{"formula": "hafnium niobium nitride (HfNbN2)", "sg": "P4/mmm", "case": "[100] axis strained uniaxially by +1%", "xc": "PET-OMat-S (machine-learned potential)", "average volume per atom [Å³/atom]": 11}
{"formula": "ordered Sn0.5Ge0.5TiO4", "sg": "Pmmm", "case": "[001] axis strained uniaxially by +1.6%", "xc": "DFT-PBEsol", "calculated band gap E_g [eV]": 1.4}
{"formula": "Si6C5Ge", "sg": "Cm", "case": "(001) in-plane biaxial strain of +2.4%", "xc": "DFT-PBE", "maximum first-shell bond length around germanium [Å]": 2.292, "perpendicular strain ε_⊥ along the (001) normal [%]": -0.897}
{"formula": "rutile VO2", "case": "under biaxial strain of +2.4% in the (110) plane, other dimensions fixed", "xc": "DFT-PBEsol", "density of states within about 0.2 eV of the Fermi energy [states/eV per atom]": 0.553, "spin polarization around the Fermi energy [%]": 96.15, "largest on-site spin moment [μB]": 0.857, "half-trace of the in-plane stress tensor (compression negative) [GPa]": 13.85}
{"formula": "wurtzite AlAs", "xc": "DFT-PBEsol", "ρ [g/cm³]": 3.692, "mean NN distance [Å]": 2.457, "a [Å]": 4.008, "length of lattice vector c [Å]": 6.588, "⟨d⟩ from the As site to its 4 NNs [Å]": 2.460, "observed": "AlAs (F-43m): density = 3.73 g/cm³ (300 K)"}
{"formula": "ordered In0.5Ga0.25Al0.25P", "sg": "P1", "case": "ordering with Cm symmetry, 54% of pairs unlike", "xc": "DFT-HSE06", "remark": "doubtful: it includes the strain energy of another functional's geometry", "configurational energy relative to the ordered Cm structure containing 46% unlike pairs [meV atom⁻¹]": -11.28}
{"formula": "gallium aluminum nitride (Ga5AlN6)", "sg": "P3m1", "xc": "GFN1-xTB (tight binding)", "Hill-averaged shear modulus G_H [GPa]": 52.02, "Hill Young's modulus E_H [GPa]": 132.5, "elastic modulus C11 [GPa]": 174.3, "elastic modulus C12 [GPa]": 64.80, "elastic modulus C13 [GPa]": 50.42, "elastic modulus C33 [GPa]": 197.5}
{"formula": "ordered Mg0.5Hg0.5S", "sg": "R3m", "case": "under biaxial strain of +3% in the (0001) plane, other dimensions fixed", "xc": "DFT (LDA)", "strain energy [meV atom⁻¹]": 17.55, "half-trace of the in-plane stress tensor (compression negative) [GPa]": 3.986}
{"formula": "SiSn", "sg": "Fm-3m", "xc": "DFT-PBEsol", "average volume per atom [Å³/atom]": 22}
{"formula": "ordered Hf0.25Zr0.25Ti0.5O2", "sg": "C222", "xc": "DFT-r2SCAN", "ΔE_f [eV/atom]": -3.6}
{"formula": "Au4PbSnP4", "sg": "Amm2", "xc": "PET-OMat-S (machine-learned potential)", "K_0 [GPa]": 79}
{"formula": "In2GaPAs2", "sg": "P-4m2", "xc": "DFT-PBEsol", "average volume per atom [Å³/atom]": 25}
{"formula": "Fe5Co4Pd", "sg": "P4/mmm", "case": "+1% biaxial strain in the (001) plane", "xc": "DFT-PBEsol", "average volume per atom [Å³/atom]": 12}
{"formula": "beta-Ti", "xc": "DFT-r2SCAN", "density of states within about 0.2 eV of the Fermi energy [states/eV per atom]": 2.205, "mean magnitude of the group velocity on the Fermi surface [10⁵ m/s]": 2.967}
{"formula": "platinum gold mercury germanide (PtAuHg2Ge2)", "sg": "R-3m", "xc": "SevenNet-l3i5 (machine-learned potential)", "average volume per atom [Å³/atom]": 23}
{"formula": "monoclinic NaOH", "sg": "P21/m", "case": "[001] axis strained uniaxially by +1.6%", "xc": "DFT-PBE", "maximum first-shell bond length around oxygen [Å]": 0.973}
{"formula": "GeSi3O8", "sg": "P2/m", "case": "-1.6% uniaxial strain along [100]", "xc": "rigid-ion Morse (force field)", "average volume per atom [Å³/atom]": 9}
{"formula": "indium aluminum antimonide (InAl2Sb3)", "sg": "Cm", "case": "ordering with Cm symmetry, 44% of pairs unlike", "xc": "DFT-PBE", "average volume per atom [Å³/atom]": 32}
{"formula": "SrRuN2", "sg": "P4/nmm", "xc": "DFT-PBEsol", "remark": "doubtful: it includes the strain energy of another functional's geometry", "ΔE_f [eV/atom]": -0.2}
{"formula": "fcc Fe", "xc": "DFT-PBE", "net magnetic moment μ [μ_B/atom]": 2.7, "observed": "Fe (fcc, Fm-3m): saturation moment per atom = 2.5 μB (film, metastable fcc, epitaxial, high-spin, lattice constant 3.65 A)"}
{"formula": "TiO2", "sg": "P3221", "xc": "AM05", "conduction-band effective mass [m_e]": 1.14, "observed": "TiO2 (anatase, I41/amd): electron mass = 1 m_e (single crystal)"}
{"formula": "ordered Sn0.5Ge0.5N", "sg": "Ima2", "case": "(001) in-plane biaxial strain of -2.25%", "xc": "DFT-r2SCAN", "conduction-band effective mass [m_e]": 0.26}
{"formula": "ordered In0.5Ga0.5P0.5As0.5", "sg": "P3m1", "case": "(0001) in-plane biaxial strain of +3%", "xc": "SevenNet-l3i5 (machine-learned potential)", "strain energy [meV atom⁻¹]": 15.37, "half-trace of the in-plane stress tensor (compression negative) [GPa]": 3.111}
{"formula": "yttrium tantalum oxide (Y3TaO7)", "sg": "Cmcm", "case": "(001) in-plane biaxial strain of +2%", "xc": "DFT-PBE", "maximum first-shell bond length around yttrium [Å]": 2.696, "perpendicular strain ε_⊥ along the (001) normal [%]": -1.296}
{"formula": "BaSrMnWO6", "sg": "F-43m", "xc": "HSEsol", "remark": "doubtful: the step to a band edge, which was taken from another method's bands, may not hold here", "calculated band gap E_g [eV]": 1.8}
{"formula": "platinum arsenide (PtAs)", "sg": "P63/mmc", "xc": "PET-OMat-S (machine-learned potential)", "average volume per atom [Å³/atom]": 18}
{"formula": "iron nitride (Fe4N)", "sg": "Pm-3m", "xc": "DFT-PBEsol", "elastic modulus C44 [GPa]": 50.78, "largest on-site spin moment [μB]": 2.939, "observed": "ordered moment = 2.01 μB (E2_1 cubic, for Fe, 3c site)"}
{"formula": "bismuth ruthenium aluminum oxide (Bi2RuAlO6)", "sg": "R-3", "xc": "DFT-PBEsol", "ρ [g/cm³]": 9.293, "mean NN distance [Å]": 2.020, "a [Å]": 5.590, "length of lattice vector c [Å]": 12.72, "⟨d⟩ from the Ru site to its 6 NNs [Å]": 2.050}
{"formula": "tetragonal La2CoO4", "sg": "I4/mmm", "case": "(110) in-plane biaxial strain of +2%", "xc": "DFT-PBE", "density of states within about 0.2 eV of the Fermi energy [states/eV per atom]": 0.408, "spin polarization around the Fermi energy [%]": -62.08, "largest on-site spin moment [μB]": 1.487, "strain energy [meV atom⁻¹]": 6.701, "half-trace of the in-plane stress tensor (compression negative) [GPa]": 4.038, "observed": "unstrained La2CoO4 (phase not stated): ordered moment = 2.9 μB (single crystal, for Co, same in both magnetic phases, not corrected for zero-point reduction, neutron diffraction)"}
{"formula": "gamma-Si3N4", "sg": "Fd-3m", "xc": "vdW-DF", "calculated lowest direct band-gap energy E_dir [eV]": 3.428, "observed": "band gap = 4.8 eV (cubic spinel, powder, soft X-ray absorption and emission spectroscopy)"}
{"formula": "tin silicide (SnSi11)", "sg": "C222", "case": "12 GPa", "xc": "DFT-r2SCAN", "density of states within about 0.4 eV of the Fermi energy [states/eV per atom]": 0.324}
{"formula": "manganese titanium tin oxide (MnTi2SnO6)", "sg": "R3", "case": "under biaxial strain of +2% in the (0001) plane, other dimensions fixed", "xc": "DFT-PBEsol", "net magnetic moment μ [μ_B/atom]": 0.5}